## CrSnS2 (space group R-3m), spins parallel
PBEsol+SOC results
magnetic moment: 0.73 μB per atom

## LiZrCoPb (space group P4_222)
r2SCAN meta-GGA results
magnetic moment: 0.22 μB per atom

## EuMg5 (space group F-43m)
HSE12s results
magnetic moment: 1.19 μB per atom

## γ-manganese monosulfide, at 3 GPa
HSE12s results
remark: not the ground state
magnetic moment: 2.49 μB per atom

## VPt3Se6Te2 (space group P3m1), -1% uniaxial strain along [11-20]
rev-vdW-DF2 results
magnetic moment: 0.13 μB per atom

## cobalt thiogallate (space group I-4), spins up-up-down
PBE0 results
magnetic moment: 0.14 μB per atom

## TiVS4 (space group P-3m1)
HISS results
magnetic moment: 0.17 μB per atom

## VMoF6 (space group I4/mmm)
N12 results
magnetic moment: 0.62 μB per atom

## cubic Laves phase YCo2 (space group Fd-3m)
HSE06 hybrid DFT results
magnetic moment: 0.63 μB per atom
expt.: YCo2 (amorphous): saturation moment per atom = 1.07 μB (per Co atom, extrapolated to 0 K)

## MnPd3Zn4 (space group P4/mmm), +2% biaxial strain in the (001) plane
r2SCAN meta-GGA results
magnetic moment: 0.42 μB per atom

## RuInF6 (space group R-3m)
optB88-vdW results
remark: not the ground state
magnetic moment: 0.38 μB per atom

## MoPd4Ni3 (space group I4/mmm), at 6 GPa
vdW-DF2 results
magnetic moment: 0.04 μB per atom

## MnSn6 (space group Cmcm)
WC results
magnetic moment: 0.44 μB per atom

## Nb2Co (space group P-3m1), -3% biaxial strain in the (0001) plane
MGGAC results
magnetic moment: 0.44 μB per atom

## Co2NiCu (space group P21/m), +1.5% uniaxial strain along [100]
r2SCAN meta-GGA results
magnetic moment: 1.09 μB per atom

## MoCo3Pt4 (space group I4/mmm)
r2SCAN meta-GGA results
remark: doubtful: two programs disagree under PBEsol
magnetic moment: 0.86 μB per atom

## Ca2IrPtO6 (space group P-3m1), on the lattice of Ba2IrPtO6
DFT-LDA results
magnetic moment: 0.00 μB per atom

## Cr2MoAg12 (space group I4/m)
DFT-LDA results
magnetic moment: 0.53 μB per atom

## Cr3Fe2Co2 (space group Cm)
EV93 results
magnetic moment: 1.04 μB per atom

## americium dioxide (space group P4_2/mnm)
HSE06 hybrid DFT results
magnetic moment: 1.67 μB per atom

## ZrMnO4 (space group P21/c), at 1.5 GPa
r2SCAN meta-GGA results
magnetic moment: 0.00 μB per atom

## CrTaNbN3 (space group P3m1)
DFT-LDA results
magnetic moment: 0.33 μB per atom

## SrFeBi2O6 (space group R3), spins 120° spiral
HSE06 hybrid DFT results
magnetic moment: 0.00 μB per atom

## cubic BaFeO3, +2.4% uniaxial strain along [111], other dimensions held
DFT-LDA results
magnetic moment: 0.70 μB per atom
expt.: unstrained BaFeO3 (cubic perovskite, Pm-3m): saturation moment per atom = 0.7 μB (powder, in a saturating field, magnetisation)

## TaRhCoZn (space group F-43m), +1.2% biaxial strain in the (110) plane
r2SCAN meta-GGA results
magnetic moment: 0.26 μB per atom

## Fe3N8 (space group R-3m), spins 120° order
HSE06 hybrid DFT results
magnetic moment: 0.00 μB per atom

## TiFe2Al (space group P4/mmm), -1.5% biaxial strain in the (100) plane
WC results
magnetic moment: 0.03 μB per atom
expt.: unstrained TiFe2Al (phase not stated): saturation moment per atom = 0.0275 μB (4.2 K)

## Eu2Rh2Al8SiGe3 (space group I4mm), at 16 GPa
DFT (PBEsol) results
magnetic moment: 0.86 μB per atom

## NpSi3 (space group P4/mmm), +2.4% biaxial strain in the (001) plane, other dimensions held
HSE06 hybrid DFT results
magnetic moment: 0.00 μB per atom

## TiIrCoCu (space group F-43m)
WC results
magnetic moment: 0.15 μB per atom

## CrPt6Au (space group P4/mmm), spins alternating (100) planes
DFT (PBEsol) results
magnetic moment: 0.00 μB per atom

## TiMnFePt (space group Pmmm), +2.4% uniaxial strain along [001], other dimensions held
DFT (PBEsol) results
magnetic moment: 1.12 μB per atom